Calculated properties

Ni4Ta2O9(10-12) slab (space group P-3c1, #165)
functional: r2SCAN+U
E_surf: 1.21 J m-2

ScHfN2 (space group P4/mmm)
functional: r2SCAN
minimum over directions of the r2SCAN phonon-limited resistivity ρ at 300 K: 9.57 micro-ohm cm
maximum-to-minimum directional resistivity ratio from the r²SCAN functional: 1.07
r2SCAN electron-phonon resistivity at 77 K in the Ziman approximation: 0.77 micro-ohm cm
temperature coefficient of the phonon-limited resistivity at 300 K in r2SCAN: 0.472 % per K
Drude relaxation time at 300 K (r2SCAN): 10.3 fs
plasma energy ħω_p (r2SCAN): 6.89 eV

SrPtO3 (space group Cmcm, #63)
functional: HSE06
magnetization M: 0.00 Bohr magnetons per atom

NH4Na2Tl3Be2InAlF14 (space group P1, #1)
functional: r2SCAN+rVV10
bulk modulus B_0: 39 GPa

PbZr2O2 (space group I4/mmm, #139)
functional: r2SCAN
superconducting gap variation over the Fermi surface (r2SCAN): 61 %
r2SCAN superconducting coherence length in the clean limit: 131 nm
London magnetic penetration depth of the defect-free crystal from r2SCAN: 63 nm
λ⟨ω²⟩ (r2SCAN): 339 meV²
r2SCAN logarithmically averaged phonon energy ħω_log: 11.7 meV
depairing current density J_d of the defect-free crystal: 19 MA/cm²

chalcopyrite AgInS2 (space group I-42d), (102) surface
functional: r2SCAN+rVV10
E_surf: 0.61 J m-2

chalcopyrite-type zinc tin antimonide
functional: HSE06+D3
average volume per atom: 30.1 Å3/atom

Si3H4 (space group I-42d, #122)
functional: r2SCAN
theoretical density: 1.35 g/cm^3
ΔE vs. competing phases: 58 meV atom⁻¹
cohesive energy (E_coh): 3.28 eV/atom

Mo2CF2 (space group P-3m1, #164), temperature: 300
functional: r2SCAN+D4
four-phonon contribution to the total scattering rate of heat-carrying phonons at 300 K (BTE, r2SCAN): 5.2 %
phonon mean free path at which the normalized cumulative κ_L reaches 0.5 (BTE with r2SCAN, T = 300 K): 29.0 nm

hafnium dinitride (space group Pa-3, #205)
functional: HSE06
calculated minimum direct band gap: 3.29 eV

LaMoO3 (space group Pnma, #62), gap: HSE06, wavelength: 589, thickness: 500
functional: an independent-particle absorption spectrum (r2SCAN+U, shifted to HSE06's gap)
calculated energy of the absorption threshold above the fundamental gap: 0.30 eV
refractive index at 589 nm: 2.44
birefringence at 589 nm: 0.049

Al3Ti8O16 (space group P-4m2)
functional: r2SCAN
theoretical density: 4.13 g/cm^3
ΔE vs. competing phases: 75 meV atom⁻¹
cohesive energy (E_coh): 6.57 eV/atom
DOS(E_F): 0.09 per eV per atom

MgCdInAsSe2 (space group P63mc, #186)
functional: r2SCAN
G: 20 GPa
modulus of elasticity: 53 GPa

RaAu (space group Pm-3m)
functional: r2SCAN
remark: with spin-orbit coupling
ΔE vs. competing phases: 53 meV atom⁻¹

Tl4PbTe3 (space group I4/mcm, #140)
functional: r2SCAN+rVV10
average volume per atom: 32.3 Å3/atom
expt.: volume 31.96 Å³/atom (diffraction)

Cd6InSb4I3 (space group Fm-3m, #225)
functional: r2SCAN+rVV10
bulk modulus B_0: 15 GPa

Mg2In2O5 (space group Cmcm, #63)
functional: HSE06
calculated minimum direct band gap: 3.75 eV
theoretical density: 6.02 g/cm^3
ΔE vs. competing phases: 92 meV atom⁻¹

BeZr6I12 (space group R-3, #148)
functional: HSE06
calculated E_gap: 1.45 eV

HfTiNb4O8N4 (space group Pc, #7)
functional: HSE06
average volume per atom: 10.6 Å3/atom

ilmenite-type sodium niobate
functional: r2SCAN
G: 44 GPa
modulus of elasticity: 112 GPa

BeGa2GeN4 (space group I-42m)
functional: r2SCAN
G: 129 GPa
modulus of elasticity: 318 GPa

Cu2GeO3 (space group Cm, #8)
functional: HSE06
calculated minimum direct band gap: 1.88 eV
theoretical density: 6.24 g/cm^3
ΔE vs. competing phases: 48 meV atom⁻¹

Be2Zn7As6 (space group P21)
functional: r2SCAN
G: 38 GPa
modulus of elasticity: 97 GPa

Na6SrBi2Mg2HgO12 (space group P2, #3)
functional: r2SCAN
G: 46.8 GPa
modulus of elasticity: 119 GPa